First-principles data

rock-salt MgSe (space group Fm-3m) was studied in HSE06, where its calculated least direct gap equals 3.59 eV. Experiment gives MgSe (zinc blende, F-43m) a band gap of 4.05 eV (300 K). BaAg$_2$Te$_2$ (space group Pnma) was studied in HSE06, where its calculated least direct gap equals 1.47 eV and its calculated band gap with spin-orbit coupling equals 1.31 eV. Within HSE06, GeI2Br2 (space group C2/c) is found to have a calculated least direct gap of 3.27 eV and a calculated band gap with spin-orbit coupling of 3.00 eV. Within HSE06, CuMg$_2$GaS$_4$ (space group I$\bar{4}$2m) is found to have a calculated least direct gap of 2.96 eV. Na$_8$As$_2$Te (space group R$\bar{3}$m) was studied in HSE06, where its calculated least direct gap equals 1.06 eV. Within r²SCAN, La$_3$Al$_5$TaO$_{14}$ (space group C2) is found to have a calculated least direct gap of 1.01 eV. 3R-YCuO$_2$ was studied in r2SCAN+U, where its calculated least direct gap equals 3.47 eV. AgCuI$_2$ (space group I$\bar{4}$2d) was studied in HSE06, where its calculated least direct gap equals 2.43 eV and its calculated band gap with spin-orbit coupling equals 2.20 eV. MgVO$_3$ (space group P$\bar{1}$) was studied in HSE06, where its calculated least direct gap equals 3.04 eV. (SeOF3)(AsF6) (space group Pnma) was studied in HSE06, where its calculated least direct gap equals 4.62 eV. Within HSE06, Cu$_2$ZnGeTeS$_3$ (space group Cm) is found to have a calculated least direct gap of 1.17 eV and a calculated band gap with spin-orbit coupling of 1.15 eV. Within HSE06, ScAsO$_3$ (space group R3m) is found to have a calculated least direct gap of 5.79 eV. Within HSE06, AgNbF$_6$ (space group P4$_2$/mcm) is found to have a calculated least direct gap of 4.56 eV. YSb$_3$S$_6$ (space group P2$_1$/m) was studied in HSE06, where its calculated least direct gap equals 1.56 eV. zinc blende gallium(III) antimonide was studied in HSE06, where its calculated least direct gap equals 0.88 eV. In experiments on GaSb (F-43m), the band gap is 0.8 eV (80 K, optical absorption edge). disodium peroxide (space group P$\bar{6}$2m) was studied in HSE06, where its calculated least direct gap equals 4.41 eV. Al17O21N3 (space group P1) was studied in HSE06, where its calculated least direct gap equals 5.89 eV. Within r2SCAN+U+rVV10, libethenite-type cobalt hydroxide phosphate is found to have a calculated least direct gap of 3.11 eV. Within HSE06, MgZr(BO$_3$)$_2$ (space group R$\bar{3}$) is found to have a calculated least direct gap of 6.17 eV. Within HSE06, SrBiO3 (space group P21/c) is found to have a calculated least direct gap of 2.03 eV. Within HSE06, MgZn$_3$S$_4$ (space group P$\bar{4}$3m) is found to have a calculated least direct gap of 3.62 eV. Measurements on Zn0.75Mg0.25S (alloy, P63mc) find a band gap of 3.95 eV (film, 300 K, optical transmission). Within HSE06, ScV$_3$O$_9$ (space group C2/c) is found to have a calculated least direct gap of 4.15 eV. MgBeSi$_2$N$_4$ (space group I$\bar{4}$) was studied in HSE06, where its calculated least direct gap equals 4.83 eV. Within HSE06, CuSc$_5$S$_8$ (space group F$\bar{4}$3m) is found to have a calculated least direct gap of 2.14 eV, a density of 3.04 g/cm³ and an energy above competing phases of 36 meV/atom.